How well do first-principles methods describe hessite (Ag2Te)?

Bulk modulus. Calculations give 66.2 GPa with PET-OMAD-S (machine-learned potential), 70.75 GPa with GGA-PBEsol, 78.85 GPa with DFT-LDA, 49.24 GPa with SevenNet-0 (machine-learned potential), 57.5 GPa with r²SCAN and 60 GPa with r²SCAN+rVV10. Measurements give 66.48 GPa (monoclinic beta-Ag2Te, powder, 300 K, high-pressure XRD).

Band gap. Calculations give 0.00 eV with HSE, 0.00 eV with HSE06+D3, 0.00 eV with GGA-PBEsol, 0.00 eV with HSE06, corrected for spin-orbit coupling, 0.00 eV with r²SCAN+rVV10, corrected for spin-orbit coupling, 0.00 eV with WC, 0.00 eV with PBE+D4, 0.00 eV with DFT-LDA, 0.88 eV with r²SCAN0, 0.00 eV with HSEsol, 0.00 eV with GGA-PBE, 0.00 eV with PBE+D3, 0.53 eV with PBE0 and 0.00 eV with r²SCAN. Measurements give 0.06 eV.

Mean speed of sound. Calculations give 1.55 km/s with r²SCAN. Measurements give 1.36 km/s (polycrystal, 98% dense, average of measured longitudinal and transverse speeds).